Simulation summary

Compound; Space group; Case; experimental value; Functional; Remark; Result
B1 PbSe; -; (001)-plane biaxial strain: -0.8%; unstrained PbSe (Fm-3m): volume = 28.71 Å³/atom (diffraction); PBEsol; -; volume 27.9 Å³/atom
cubic Pb4TeSe3; Pm-3m; -; -; PBEsol; -; compression modulus 51 GPa
CsCl-type PdCu; -; -; -; revPBE; -; "electronic density of states near the Fermi level (within about 0.2 eV) 0.649 states/eV per atom; average band velocity magnitude at E_F 3.873 10⁵ m/s; Drude plasma energy ħω_p averaged over directions 5.958 eV; ρ × λ (directional average) 8.784 10⁻¹⁶ Ω m²"
B11 TiAg; P4/nmm; +1.5% biaxial strain in the (001) plane; -; revPBE; doubtful; "average band velocity magnitude at E_F 2.931 10⁵ m/s; total energy per atom referenced to zero strain 3.765 meV atom⁻¹"